Hg2AuNbF6 (space group P-31m) | r2SCAN+rVV10 | magnetization M: 0.00 μB per atom
CsGa7 (space group R-3m) | r2SCAN | magnetization M: 0.00 μB per atom
ThBeGe (space group P-6m2) | r2SCAN | magnetization M: 0.00 μB per atom
GeS2 (germanium disulphide) (space group Ibam) | r2SCAN+rVV10 | magnetization M: 0.00 μB per atom
NaHg2InO4 (space group C2/m) | r2SCAN | magnetization M: 0.00 μB per atom
BiSbO3 (space group P21/m) | r2SCAN+rVV10 | magnetization M: 0.00 μB per atom
Li3H2 (space group P-3m1) | r2SCAN+rVV10 | magnetization M: 0.00 μB per atom
LiGeTaO5 (space group Cc) | r2SCAN | magnetization M: 0.00 μB per atom
Lu2Cd3Sn3 (space group R-3m) | LDA | magnetization M: 0.00 μB per atom
Pt2InSb (space group Pbcm) | r2SCAN | magnetization M: 0.00 μB per atom
Ba2YbPt2 (space group P-3m1) | r2SCAN (remark: the magnetic order is undecided) | magnetization M: 0.05 μB per atom
PbPt(CN)4 (space group P2/c) | r2SCAN+rVV10 | magnetization M: 0.00 μB per atom
TaNb2InC2 (space group P63/mmc) | r2SCAN | magnetization M: 0.00 μB per atom
Bi2AsS2 (space group C2/m) | optB86b-vdW | magnetization M: 0.00 μB per atom
Ca2Hg3Zn2F10 (space group P-1) | r2SCAN | magnetization M: 0.00 μB per atom
TlBa2O3F (space group I4mm) | r2SCAN+rVV10 | magnetization M: 0.00 μB per atom
Na2PbS2 (space group P-3m1) | r2SCAN+rVV10 | magnetization M: 0.00 μB per atom
Ra2Pd2Ag (space group Immm) | PBE | magnetization M: 0.00 μB per atom
Ru2TaSn (space group I4/mmm) | r2SCAN (remark: the magnetic order is undecided) | magnetization M: 0.00 μB per atom
Y4P3 (space group Pm-3m) | r2SCAN | magnetization M: 0.00 μB per atom
Cs3(PF6)2Br (space group R-3c) | r2SCAN+rVV10 | magnetization M: 0.00 μB per atom
barringerite (diiron phosphide) | PBE | magnetization M: 0.98 μB per atom; vs lab value: saturation moment per atom = 0.9567 μB (hexagonal Fe2P type, magnetisation)
Na3RhSi (space group P-6m2) | r2SCAN | magnetization M: 0.00 μB per atom
Li2NiIrH6 (space group Fm-3m) | r2SCAN | magnetization M: 0.00 μB per atom
BaGe2 (barium digermanide) (space group P-3m1) | r2SCAN | magnetization M: 0.00 μB per atom
KOH (space group Cmc21) | r2SCAN+rVV10 | magnetization M: 0.00 μB per atom
LaAgSb2 (space group I4/mmm) | r2SCAN+rVV10 | magnetization M: 0.00 μB per atom
LaCdSbO (space group P4/nmm) | r2SCAN | magnetization M: 0.00 μB per atom
K3NbMoO7 (space group Cmc21) | r2SCAN | magnetization M: 0.00 μB per atom
Ta3N4 (space group Amm2) | r2SCAN | magnetization M: 0.00 μB per atom
Ca3In2N4 (space group Pnnm) | r2SCAN | magnetization M: 0.00 μB per atom
LiAl4 (space group P-3m1) | r2SCAN | magnetization M: 0.00 μB per atom